Calculated properties

Formula, Symmetry, System, Theory, Remark, Result, lab value
LiInO2, P4/nmm, -, DFT (PBE), -, mean electron effective mass 0.43 electron masses, -
2H-tin(IV) sulfide, "P-3m1, #164", (0001) plane strained biaxially by -1%, vdW-DF-cx, -, "energy relative to the unstrained cell 1.957 meV/atom; mean in-plane stress, positive in tension -1.397 GPa", -
rhombohedral magnesium silicon nitride (MgSiN2), "R3m, #160", -, PBE+D3, -, calculated band gap 1.49 eV, "MgSiN2 (wurtzite-type superstructure, orthorhombic, Pna21): band gap 5.6 eV (powder, X-ray absorption and emission spectroscopy)"
trigonal Cd2SeTe, "P3m1, #156", 8 GPa, bond-order (force field), -, volume 26.5 Å³ per atom, -
WTeO6, -, sheet, DFT (PBE), doubtful, work function 8.77 eV, -
LaTaO4, P2/c, -, HSE06@PBE, -, calculated band gap 5.85 eV, -
trigonal SiGe, "P3m1, #156", 3 GPa, Tersoff (force field), -, lowest optical phonon at the zone centre (negative if imaginary) 104.4 cm⁻¹, -
tetragonal ZrWO5, "I4mm, #107", -, DFT (PBE), doubtful: it includes the strain energy of another functional's geometry, formation energy -2.57 eV per atom, -
tetragonal BaTiO3, P4mm, "-3% uniaxial strain along [001], other dimensions held", GW (G0W0 from LDA), -, calculated smallest direct gap 3.798 eV, "unstrained BaTiO3 (P4mm): smallest direct gap 3.05 eV (298 K, optical absorption)"
Pb2BiNbO6, P4/mmm, -, DFT (PBEsol), -, volume 15.0 Å³ per atom, -
monoclinic Si6CSn5, "Cm, #8", +1.2% [100] uniaxial strain, DFT (PBE), -, lattice constant a 17.22 Å; lattice constant b 3.188 Å; lattice constant c 9.814 Å; density 4.777 g/cm³; mean distance to the nearest neighbour 2.357 Å; shortest distance from Sn to its first shell of neighbours 2.341 Å, -
hexagonal Y3TiO6, "P-62m, #189", (0001) plane strained biaxially by +1%, MACE-MPA-0 (machine-learned potential), -, volume 17.8 Å³ per atom, -
monoclinic HfW2N3, "P2/m, #10", 10 GPa, optB88-vdW, -, density of states within about 0.4 eV of the Fermi level 0.526 states/eV per atom, -
triclinic CaZnPt2F12, "P-1, #2", -, DFT (PBEsol), -, formation energy -2.13 eV per atom, -
Ti3MoAl8, Amm2, +0.75% uniaxial strain along [100], DFT (r2SCAN), -, calculated band gap 0.00 eV, -
monoclinic PtAuSn6Bi2, "C2, #5", -, AM05, -, density of states within about 0.2 eV of the Fermi level 0.429 states/eV per atom, -
orthorhombic InCrO3, "Pna2_1, #33", (100) plane strained biaxially by +0.8%, DFT (PBE), -, net magnetic moment 0.60 μB per atom, -
orthorhombic NbW2ReS8, "Pmm2, #25", +0.8% [001] uniaxial strain, rev-vdW-DF2, -, "hole mass (harmonic mean over directions) 0.721 m_e; energy relative to the unstrained cell 0.744 meV/atom; uniaxial stress, positive in tension 1.749 GPa", -
monoclinic hafnium trisulfide (HfS3), "P2_1/m, #11", +4.5% biaxial (001) strain at constant perpendicular cell length, PBE+D3(BJ), doubtful, static dielectric constant 11.0, -
rhombohedral LiMn3Fe2O8, "R3m, #160", -, revTPSS, -, net magnetic moment 0.86 μB per atom, -
Heusler ZnCo2Ge, -, using the FeCo2Ge cell parameters, DFT (r2SCAN), -, density of states within about 0.2 eV of the Fermi level 0.497 states/eV per atom; mean Fermi velocity 5.135 10⁵ m/s; spin polarisation near the Fermi level 24.98 %; largest spin moment on one atom 0.571 μB, -
Sn2Sb2Se5, Cm, -, DFT (r2SCAN), -, lattice constant a 13.22 Å; lattice constant b 5.865 Å; lattice constant c 9.381 Å; density 5.606 g/cm³; mean distance to the nearest neighbour 2.735 Å; β of the conventional cell 134.5 °, -
orthorhombic NaLaHf2O6, "Amm2, #38", -, DFT (PBEsol), -, formation energy -3.26 eV per atom, -
orthorhombic TiCrNbN3, "Imm2, #44", 16 GPa, DFT (PBE), -, net magnetic moment 0.32 μB per atom, -